When Tl₂Ra₂O₅ in Cc, #9 is calculated with PBE, the cell volume per atom is 19.9 Å³ per atom.
When Y₃Mn₃Ga₂Al in P6̄2m, #189 is calculated with r²SCAN, the cell volume per atom is 20.8 Å³ per atom.
When ZrFeP in Pnma, #62 (nonmagnetic calculation) is calculated with r²SCAN, the cell volume per atom is 13.8 Å³ per atom.
When K₂Co₂O₅ in R32, #155 is calculated with r²SCAN+U, the cell volume per atom is 18.7 Å³ per atom.
When RbScBr₃ in P6₃/mmc, #194 is calculated with r²SCAN+rVV10, the cell volume per atom is 30.9 Å³ per atom.
When RbPF₆ in P6₃mc, #186 is calculated with r²SCAN, the cell volume per atom is 18.6 Å³ per atom.
When Al₂GeO₅ in C2/c, #15 is calculated with r²SCAN, the cell volume per atom is 9.0 Å³ per atom.
We ran PBE on Ta₃Os in Fm3̄m, #225 (nonmagnetic calculation) and found that its cell volume per atom is 16.9 Å³ per atom.
When Rb₃BiO₄ in P4̄2₁c, #114 is calculated with PBE, the cell volume per atom is 24.2 Å³ per atom.
When TiVF6 in Fm-3m is calculated with r²SCAN+U, the cell volume per atom is 15.0 Å³ per atom.
When YNiC₂ in Cc, #9 is calculated with r²SCAN, the cell volume per atom is 12.1 Å³ per atom.
We ran HSE06 on α-TeO2 in P41212 and found that its cell volume per atom is 15.4 Å³ per atom. Experiment gives TeO2 (P41212) a volume of 14.66 Å³/atom (diffraction).
We ran r²SCAN+rVV10 on Sc2Sb3Te3I9 in P31m and found that its cell volume per atom is 37.6 Å³ per atom.
We ran r²SCAN+rVV10 on AuCl in P2₁/m, #11 and found that its cell volume per atom is 24.2 Å³ per atom.
When Ag₂SnTe₂ in R3̄m, #166 is calculated with HSEsol, the cell volume per atom is 27.2 Å³ per atom.
When DySeF in P4/nmm is calculated with r²SCAN, the cell volume per atom is 17.6 Å³ per atom.
When MgSn₂F₆ in Pa3̄, #205 is calculated with r²SCAN, the cell volume per atom is 18.0 Å³ per atom.
We ran r²SCAN+U+rVV10 on FeF₂ in P2/m, #10 and found that its cell volume per atom is 12.1 Å³ per atom. In experiments on FeF2 (P42/mnm), the volume is 12.16 Å³/atom (diffraction).
When SrMg₄SiSb₂ in R3̄m, #166 is calculated with r²SCAN, the cell volume per atom is 26.9 Å³ per atom.
We ran PBE on double perovskite Sr₂ScTaO₆ in P2₁/c, #14 and found that its cell volume per atom is 13.4 Å³ per atom.
When NiPdSi in P4/nmm, #129 (nonmagnetic calculation) is calculated with r²SCAN, the cell volume per atom is 12.6 Å³ per atom.
We ran PBE on ScCo₂Al in Fm3̄m, #225 and found that its cell volume per atom is 13.3 Å³ per atom.
We ran r²SCAN+U+rVV10 on SrLaFeO₄ in I4mm, #107 and found that its cell volume per atom is 13.5 Å³ per atom.
We ran r²SCAN+rVV10 on PbO in P2₁3, #198 and found that its cell volume per atom is 19.0 Å³ per atom. Experiment gives PbO (P4/nmm) a volume of 19.63 Å³/atom (78 K, diffraction).
We ran r²SCANh on Li₅TlO₄ in I4̄2m, #121 and found that its cell volume per atom is 10.4 Å³ per atom. Experimentally, Li5TlO4 (P42/nmc) has a volume of 10.34 Å³/atom (diffraction).
We ran r²SCAN on NaRhSnO₄ in Imma, #74 and found that its cell volume per atom is 12.7 Å³ per atom.
When V₃Mn₄Sb in Im3̄m, #229 is calculated with r²SCAN, the cell volume per atom is 15.0 Å³ per atom.
When KMgFeH7 in R3 is calculated with PBE, the cell volume per atom is 9.8 Å³ per atom.
When Cs₃BO₃ in P6₃/m, #176 is calculated with r²SCAN+rVV10, the cell volume per atom is 22.9 Å³ per atom.
When Li₃Gd₅Pt₃Te₉ in P31m, #157 is calculated with r²SCAN+rVV10, the cell volume per atom is 28.1 Å³ per atom.
We ran r²SCAN on ZrIrBe in P6̄2m, #189 and found that its cell volume per atom is 14.4 Å³ per atom.
We ran r²SCAN+rVV10 on delafossite AgRhO₂ and found that its cell volume per atom is 12.6 Å³ per atom.